DFT results

We ran PET-OMat-S (machine-learned potential) on Zr10MoW (P-1) and found that its atomic volume is 21.9 Å^3/atom.

When GeMgO$_{8}$Zn$_{5}$ (Immm, #71) is calculated with DFT (r2SCAN), the atomic volume is 10.2 Å^3/atom.

When AgCu$_{9}$ (Cmmm, #65) is calculated with SevenNet-0 (machine-learned potential), the atomic volume is 12.4 Å^3/atom.

We ran DFT (r2SCAN) on PdRb$_{2}$SSe (Cm, #8) and found that its atomic volume is 28.1 Å^3/atom.

We ran hybrid DFT (HSE06) on ordered Hf$_{0.5}$Ti$_{0.5}$Cr$_{3}$C$_{2}$N$_{2}$ (P-1, #2) and found that its atomic volume is 8.8 Å^3/atom.

When Co$_{2}$La$_{6}$Pd (P-31m, #162) is calculated with PET-OMat-S (machine-learned potential), the atomic volume is 32.6 Å^3/atom.

We ran PET-OMat-S+D3(BJ) (machine-learned potential) on Pu2O2S (P-3m1) and found that its atomic volume is 16.3 Å^3/atom. When it is measured, the volume is 18.13 Å³/atom (diffraction).

When ordered In$_{0.5}$Al$_{0.5}$As$_{0.625}$P$_{0.125}$Sb$_{0.25}$ (P1, #1) is calculated with DFT (r2SCAN), the atomic volume is 26.6 Å^3/atom.

When half-Heusler AsCoTi (F-43m, #216) is calculated with DFT (PBEsol), the atomic volume is 14.2 Å^3/atom.

When MoO$_{8}$Pb$_{3}$ (Immm, #71) is calculated with SevenNet-l3i5 (machine-learned potential), the atomic volume is 14.7 Å^3/atom.

We ran MACE-MPA-0+D3(BJ) (machine-learned potential) on SrCa3Zr4O12 (P-42m) and found that its atomic volume is 13.6 Å^3/atom.

We ran SevenNet-l3i5 (machine-learned potential) on AuCu3Sn4 (P-3m1) and found that its atomic volume is 20.3 Å^3/atom.